DFT results

With DFT (r2SCAN), we obtain for a neutral Se_{Si} center in TiZrSi₂Se₂ (space group No. 99) (24-atom supercell) a calculated gap between the highest occupied and lowest unoccupied levels of 0.000 eV.
Calculations on a neutral Sn_{S} center (next to 3 Pt) in PtSn₄S₂Se₈ (space group No. 156) (45-atom supercell) with hybrid DFT (HSE06) yield a calculated gap between the highest occupied and lowest unoccupied levels of 0.000 eV.
With HISS, we obtain for a Fe_{Ni} center in NiSe₂O₅ (space group No. 15) (substituted fraction x = 1/4) a calculated gap between the highest occupied and lowest unoccupied levels of 4.388 eV, a cell spin magnetic moment of 2 μB and a largest on-site spin moment of 3.640 μB.
Calculations on AlIn₇Sb₈ (space group No. 38) with vdW-DF2 yield a calculated gap between the highest occupied and lowest unoccupied levels of 0.000 eV.
Calculations on an Al_{P} center (site 1 of 5) in BeP₂ (space group No. 15) (substituted fraction x = 1/16) with DFT (PBEsol) yield a calculated gap between the highest occupied and lowest unoccupied levels of 0.000 eV.
Calculations on a neutral V_{Zn} center (site 1 of 5) in Zn₅CdMg₂O₈ (space group No. 156) (64-atom supercell) with DD-r2SCANH yield a calculated gap between the highest occupied and lowest unoccupied levels of 1.617 eV, a cell spin magnetic moment of 2 μB and a largest on-site spin moment of 0.573 μB.
Calculations on As substituting for Te in WMo2S5Te (space group P3m1) (1 in 7) with rVV10 (remark: doubtful: the moment doesn't fit the electron count, so bands are partly filled on this k-mesh) yield a calculated gap between the highest occupied and lowest unoccupied levels of 0.000 eV.
With hybrid DFT (HSE06), we obtain for a Ti_{Sb} center (6-fold site) in Sb₄Te₃ (space group No. 166) (substituted fraction x = 1/16) a calculated gap between the highest occupied and lowest unoccupied levels of 0.088 eV, a cell spin magnetic moment of 1 μB and a largest on-site spin moment of 0.926 μB.
With DFT (LDA), we obtain for a Ca_{Sr} center in SrP₄ (space group No. 2) (substituted fraction x = 1/6) a calculated gap between the highest occupied and lowest unoccupied levels of 0.142 eV.
Calculations on Zn₃Cd₅S₆Te₂ (space group No. 160) with r2SCAN+D3(BJ) yield a calculated gap between the highest occupied and lowest unoccupied levels of 0.020 eV.
With hybrid DFT (HSE06), we obtain for Ge substituting for In in Ti3InN (space group Pm-3m) (25% Ge) a calculated gap between the highest occupied and lowest unoccupied levels of 0.000 eV.
With DFT (LDA), we obtain for an In_{Hg} center in Zn₃HgS₃Te (space group No. 8) (substituted fraction x = 1/4) a calculated gap between the highest occupied and lowest unoccupied levels of 0.000 eV.
Calculations on ScAsS (space group No. 129) with PBE0 yield a calculated gap between the highest occupied and lowest unoccupied levels of 0.048 eV.
Calculations on a S_{Ge} center in zinc-blende SiGe (substituted fraction x = 1/27) with GFN1-xTB (tight binding) yield a calculated gap between the highest occupied and lowest unoccupied levels of 0.000 eV.
With r2SCAN+rVV10, we obtain for a neutral V_{P} center in InSrP (space group No. 156) (27-atom supercell) a calculated gap between the highest occupied and lowest unoccupied levels of 0.000 eV.
Calculations on a Pt_{Au} center in AuRbCl₄ (space group No. 15) (substituted fraction x = 1/6) with N12-SX yield a calculated gap between the highest occupied and lowest unoccupied levels of 1.446 eV, a cell spin magnetic moment of 1 μB and a largest on-site spin moment of 0.606 μB.
Calculations on Sb substituting for Ge in stannite Cu2ZnGeSe4 (space group I-42m) (1 in 4) with r2SCAN+SOC yield a calculated gap between the highest occupied and lowest unoccupied levels of 0.000 eV.
With DFT (PBEsol), we obtain for a Si_{Bi} center in BiZnSrF (space group No. 129) (substituted fraction x = 1/8) a calculated gap between the highest occupied and lowest unoccupied levels of 0.000 eV.
With DD-PBE0, we obtain for a neutral Hᵢ center in TlRbC₂O₆ (space group No. 148) (30-atom supercell) a calculated gap between the highest occupied and lowest unoccupied levels of 2.403 eV, a cell spin magnetic moment of 1 μB and a largest on-site spin moment of 0.434 μB.
Calculations on an As_{Se} center (3-fold site) in gamma-Sr₂GeSe₄ (substituted fraction x = 1/16) with DFT (LDA) yield a calculated gap between the highest occupied and lowest unoccupied levels of 0.082 eV.
Calculations on an Ag_{Ge} center in Ge₂N₂O (space group No. 8) (substituted fraction x = 1/12) with DD-RSH-CAM yield a calculated gap between the highest occupied and lowest unoccupied levels of 2.761 eV, a cell spin magnetic moment of 1 μB and a largest on-site spin moment of 0.554 μB.
In the lab, Cu3P2O8 (P-1) shows an ordered moment of 0.68 μB (for Cu). With hybrid DFT (HSE06), we obtain for Cu3P2O8 (space group R3) (remark: not the ground state) a calculated gap between the highest occupied and lowest unoccupied levels of 3.373 eV and a largest on-site spin moment of 0.778 μB.
With optB88-vdW, we obtain for a neutral Pd interstitial in PbPdF4 (space group I4/mcm) (24-atom cell) a calculated gap between the highest occupied and lowest unoccupied levels of 0.080 eV.
Calculations on Sb substituting for Se (site 7 of 8) in Mg3Cd2Zn3Se8 (space group Pm) (1 in 16) with hybrid DFT (HSE06) yield a calculated gap between the highest occupied and lowest unoccupied levels of 0.000 eV.